B13C2 in R-3m was studied in PET-MAD-S 1.6 (machine-learned potential), where its bulk modulus K equals 181 GPa. When B13C2 (R-3m) is measured, the bulk modulus is 239 GPa (trigonal boron carbide, ordered, single crystal, 293 K, single-crystal XRD in diamond anvil cell).
BiBaK in P6̄2m, #189 was studied in N12, where its bulk modulus K equals 19 GPa.